{"formula": "C2 Cr2 N1 Ta1", "sg": "Amm2", "xc": "DFT-r2SCAN", "near-Fermi-level density of states (DOS, window half-width ≈ 0.4 eV) [states/eV per atom]": 0.310, "highest Γ-point phonon frequency of the simulation cell [cm⁻¹]": 694.1}
{"formula": "Al1 Br1 S1", "sg": "C2/m", "xc": "r2SCAN+D3(BJ)", "heat of formation [eV per atom]": -1.38}
{"formula": "Ge1 In1 Te2", "sg": "R-3m", "xc": "MACE-MPA-0 (machine-learned potential)", "lowest zone-centre optic mode frequency (negative when imaginary) [cm⁻¹]": 48.44}
{"formula": "Se1 Sn1 Te7 Zr3", "sg": "Pm", "xc": "DFT (LDA)", "calculated energy band gap [eV]": 0.00}
{"formula": "O3 Ti1 Zn1", "sg": "Cmc21", "xc": "optB86b-vdW", "volume [Å³/atom]": 10.7}
{"formula": "B1 InN", "case": "under uniaxial strain of -1% in the [111] direction", "xc": "r2SCAN+rVV10", "volume [Å³/atom]": 12.5, "lab value": "unstrained InN (P63mc): volume 15.39 Å³/atom (diffraction)"}
{"formula": "O2 S1 Sc2", "sg": "P-3m1", "xc": "QSGW", "calculated energy band gap [eV]": 4.44}
{"formula": "Al1 Ir1 Mo3 Nb3", "sg": "R3", "xc": "MACE-MPA-0 (machine-learned potential)", "G_Hill [GPa]": 73.93, "E_Hill [GPa]": 195.6, "c11 [GPa]": 283.3, "c12 [GPa]": 138.5, "c13 [GPa]": 141.1, "c33 [GPa]": 249.2}
{"formula": "Ag2 Ba2 H2 Se1 Te1", "sg": "P4mm", "xc": "PET-MAD-S 1.6+D3(BJ) (machine-learned potential)", "c44 [GPa]": 26.65, "Voigt-Reuss-Hill Poisson ratio ν_VRH": 0.265, "polycrystalline longitudinal elastic wave velocity vl [km/s]": 3.280, "polycrystalline transverse sound velocity [km/s]": 1.855, "θD^el [K]": 215.8}
{"formula": "Ge1 Pd1 Si1", "sg": "Pmn21", "xc": "PET-OMat-S (machine-learned potential)", "heat of formation [eV per atom]": -0.23}
{"formula": "Cs2SnH6", "sg": "P-3m1", "xc": "DFT-PBEsol", "lowest zone-centre optic mode frequency (negative when imaginary) [cm⁻¹]": 58.69}
{"formula": "Cs4 F1 H3", "sg": "I4/mmm", "xc": "WC", "remark": "doubtful: it includes the strain energy of another functional's geometry", "heat of formation [eV per atom]": -0.80}
{"formula": "C3 Mo2 Ti1 V3", "sg": "P3m1", "xc": "DFT-PBEsol", "heat of formation [eV per atom]": -0.46}
{"formula": "Ba2 Fe1 O6 Ta1", "sg": "Fm-3m", "xc": "DFT-r2SCAN", "remark": "not the ground state", "lowest zone-centre optic mode frequency (negative when imaginary) [cm⁻¹]": 125.8}
{"formula": "Cd1 Li2 O4 Pb1", "sg": "I-42m", "xc": "DFT-PBEsol", "electron band mass [m0]": 0.20}
{"formula": "As2 Mo1", "sg": "Fd-3m", "xc": "rev-vdW-DF2", "lowest zone-centre optic mode frequency (negative when imaginary) [cm⁻¹]": 36.63}